Simulation summary

r2SCAN run on nickel oxyhydroxide in No. 43 finished: calculated bandgap = 0.00 eV; vs experimental value: NiO(OH) (phase not stated): optical gap = 1.75 eV (approximate, n-type, charged electrode material, optical absorption)
PBE run on molybdenum disulfide in No. 157 finished: average volume per atom = 20.8 Å³ per atom; vs experimental value: MoS2 (R3m): volume = 17.73 Å³/atom (diffraction)
PBE run on Tm3Sc4S8 in No. 123 finished: G-modulus = 53 GPa, elastic modulus = 131 GPa
PBE run on LaZnGa in No. 186 finished: average volume per atom = 23.4 Å³ per atom
r2SCAN run on Ta3Re in No. 225 finished: mass per unit volume = 17.91 g/cm3, E_compound − E_competing phases = 56 meV atom⁻¹, crystal binding energy relative to isolated atoms = 8.10 eV atom⁻¹, total DOS at the Fermi energy = 0.74 per eV per atom
HSE06 run on CuFe3S5 in No. 1 finished: Eg^HSE06 = 1.71 eV
PBE run on Li4TeO5 in No. 2 finished: total magnetic moment per atom = 0.00 μB per atom
HSE06 run on B-type thulium oxide finished: mass per unit volume = 9.91 g/cm3, E_compound − E_competing phases = 51 meV atom⁻¹; vs experimental value: Tm2O3 (cubic, Ia-3): density = 8.83 g/cm³ (theoretical density)
r2SCAN run on LuMg3 in No. 115 finished: total magnetic moment per atom = 0.00 μB per atom
PBE run on KNa5O3 in No. 156 finished: bulk modulus B0 = 30 GPa
r2SCAN run on LaCoOsB2 in No. 119 finished: bulk modulus B0 = 135 GPa
HSE06 run on TlNbWO6 in No. 46 finished: total magnetic moment per atom = 0.00 μB per atom
r2SCAN run on Cu4Ni3O7 in No. 1 finished: average volume per atom = 9.5 Å³ per atom
PBE run on zincblende sodium chloride finished: calculated bandgap = 4.85 eV; vs experimental value: NaCl (Fm-3m): band gap = 8.81 eV
r2SCAN run on Lu2YHfN4 in No. 123 finished: bulk modulus B0 = 202 GPa
r2SCAN+rVV10 run on RbZn4Sb4 in Cmmm finished: calculated bandgap = 0.00 eV